compound  symmetry  system  method  remark  result  measured
CdSn3O4  Pmm2  at 6 GPa  LDA  doubtful  DOS near EF (about ±0.2 eV) 0.141 states/eV per atom  -
hcp Hf  P63/mmc  at 4.5 GPa  GGA-PBEsol  -  volume 20.8 Å³ per atom  Hf (P63/mmc) at ambient pressure: volume = 22.38 Å³/atom (diffraction)
HfSiO₄  #216  -  GGA-PBEsol  without LO-TO splitting  highest optical phonon frequency at Γ 1071 1/cm  HfSiO4 (I41/amd): highest zone-centre phonon = 1022 cm⁻¹ (powder, Raman spectroscopy)
MoPt2-type VNi₂  -  +2% [100] uniaxial strain  r²SCAN  -  lattice parameter a 2.553 Å; b 3.471 Å; c lattice constant 7.560 Å; calculated density 8.345 g/cm3; average nearest-neighbour interatomic distance 2.493 Å; shortest center-to-vertex distance in the Ni coordination polyhedron 2.489 Å  VNi2 (Immm): a = 2.559, b = 3.549, c = 7.641 Å (diffraction, on the paper's own axes)
Nd₂PdO₄  #139  same cell size and shape as Nd₂CuO₄  GGA-PBEsol  -  net spin moment 0.81 Bohr magnetons per atom  -
Bi₃SbS₆  -  two-dimensional crystal  HSE06  -  computed lowest direct band-gap energy E_dir 1.739 eV  -
Cr₂MoN₃  #189  42% unlike-species pairs, P6̄2m ordering  GGA-PBE  doubtful  DOS near EF (about ±0.4 eV) 0.685 states/eV per atom; spin polarization near EF 11.18 %; maximum local spin moment 0.967 Bohr magnetons; energy relative to the P6̄2m ordering with 50% unlike pairs -0.334 meV per atom  -
K₃CrGe₂O₇  #15  -  r²SCAN  -  maximum local spin moment 2.830 Bohr magnetons  -
WSSe  -  two-dimensional crystal  r²SCAN  -  electron affinity (EA) 3.68 eV  -
Mn₃Ni₂AgP₃  #38  (001) plane strained biaxially by +1.6%  MACE-MPA-0 (machine-learned potential)  -  E_strained − E_unstrained 3.340 meV per atom; avg. in-plane stress (+ = tension) 2.559 GPa  -
Ti2PtPdSi4  Pm  -1.2% biaxial strain in the (100) plane  WC  -  DOS near EF (about ±0.2 eV) 0.338 states/eV per atom; E_strained − E_unstrained 2.523 meV per atom; avg. in-plane stress (+ = tension) -2.028 GPa  -
anatase-type SnO₂  -  -  rVV10  -  stiffness matrix element C33 182.8 GPa; stiffness matrix element C44 32.60 GPa; VRH Poisson's ratio 0.355; vL (polycrystal) 5.892 km s⁻¹; polycrystalline transverse sound velocity 2.792 km s⁻¹; Debye temperature derived from elastic moduli 384.8 K  SnO2 (P42/mnm): Poisson's ratio = 0.29 (298 K), transverse speed of sound = 3.75 km/s (polycrystal, ultrasonic), Debye temperature = 555 K (single crystal, from elastic constants, from ultrasonic elastic constants); SnO2 (rutile, P42/mnm): longitudinal speed of sound = 7.02 km/s
beta-CrPO₄  -  -  PBE0  not the ground state  net spin moment 0.50 Bohr magnetons per atom  -
wurtzite AlN  P63mc  -  LDA  -  volume 10.2 Å³ per atom  volume = 10.43 Å³/atom (diffraction)
Ba3ZrTi2O9  Amm2  +3% biaxial strain in the (100) plane  WC  -  average electron effective mass 0.88 mₑ  -
Li2Si2O5  Ccc2  +3% biaxial strain in the (001) plane  GLLB-SC  -  average electron effective mass 0.60 mₑ  -